Q: What does r2SCAN+rVV10 give for RbCaN [#129]?
A: The density is 3.58 g/cm³, the energy above competing phases is 225 meV/atom and the cohesive energy is 2.99 eV/atom.

Q: What does HSE give for RbYO2 [#194]?
A: The calculated least direct gap is 5.42 eV, the density is 5.03 g/cm³ and the energy above competing phases is -97 meV/atom.

Q: What does r²SCAN give for Cu2HgO4 [#88]?
A: The magnetic moment is 0.0 μB/atom.

Task: estimate the GGA-PBE result for BaZnO2 [#152].
Answer: volume 17 Å³/atom
Experiment gives it a volume of 16.84 Å³/atom (diffraction).